Computed values

At the r²SCAN+U level, tetragonal Fe1 La1 O4 Sr1 [P4/mmm] shows a calculated band gap of 2.66 eV. At the r2SCAN level, hexagonal sodium tetrahydrogallate [P6<sub>2</sub>22] shows a calculated band gap of 5.05 eV. According to HSE06, cubic Br3 Pb1 [Fm-3m] has a calculated band gap of 0.19 eV. At the PBE level, NaBaNbO4 [I-4] shows a calculated band gap of 4.54 eV. At the r²SCAN+rVV10 level, tetragonal Co1 Mn3 Se4 [I-42m] shows a calculated band gap of 1.29 eV. At the an optimally tuned hybrid level, monoclinic Be1 F1 O3 P1 [P2<sub>1</sub>] shows a calculated band gap of 11.15 eV. At the PBEsol level, tetragonal Ge1 La2 Pt2 Si5 [P4mm] shows a calculated band gap of 0.00 eV. At the r²SCAN+rVV10 level, monoclinic Ag2 Hg1 Ra1 Sb2 [P2<sub>1</sub>/m] shows a calculated band gap of 0.00 eV. At the HSE06 level, tetragonal aluminum thiophosphate [P-42c] shows a calculated band gap of 3.40 eV. According to HSE06, cubic perovskite strontium germanate has a calculated band gap of 2.01 eV. When it is measured, the band gap is 2.7 eV (cubic perovskite). At the HSE06 with spin-orbit coupling level, CaBi2Te2S2 [R-3m] shows a calculated band gap of 0.32 eV. At the r2SCAN level, tetragonal F4 Hg1 Rb2 [I4/mmm] shows a calculated band gap of 2.40 eV.